crystal, space group, system, theory, mean atomic volume [Å3/atom], experiment
LaNiGa2 intermetallic, "Cmmm, #65", at a pressure of 3 GPa, PET-OMAD-S (machine-learned potential), 19, -
Ru2PS, "Pmm2, #25", -, DFT-LDA, 14, -
AlGaNP, "Pmm2, #25", (001)-plane biaxial strain: +1%, PET-MAD-S 1.6 (machine-learned potential), 15, -
Sn3HfS3Se5, "P3m1, #156", -, DFT-LDA, 23, -
GaAlPSb, R3m, -, PET-OMAD-S+D3(BJ) (machine-learned potential), 23, -
lanthanum yttrium oxide (LaYO3), "P-3m1, #164", -, MACE-MPA-0 (machine-learned potential), 15, -
scandium gallium oxide (ScGaO3), "C2/m, #12", "ε_[100] = -3%, uniaxial", DFT (PBEsol), 12, -
cesium copper trichloride (CsCuCl3), "C2221, #20", (001)-plane biaxial strain: +1%, DFT (PBEsol), 26, unstrained CsCuCl3 (P6122): volume 26.94 Å³/atom (diffraction)
ordered InP0.875As0.125, "Cm, #8", -, DFT (PBE), 27, -
HfSi, Cmmm, -, DFT (PBE), 18, HfSi (Pnma): volume 16.97 Å³/atom (diffraction)
Al4P3N, P-43m, -, GFN1-xTB (tight binding), 19, -
ordered In0.5Al0.5Sb, "P-4m2, #115", -, DFT (PBE), 33, -
Ag4InBi intermetallic, "P-6m2, #187", -, MACE-MPA-0 (machine-learned potential), 22, -
WZ indium phosphide, -, "ε_[0001] = +3.6%, uniaxial", PET-OMat-S (machine-learned potential), 27, unstrained InP (F-43m): volume 25.41 Å³/atom (diffraction)
tetragonal calcium titanate, -, -, WC, 11, "volume 11.76 Å³/atom (298 K, diffraction)"
GeSn3O8, P-4m2, -, DFT (PBEsol), 13, -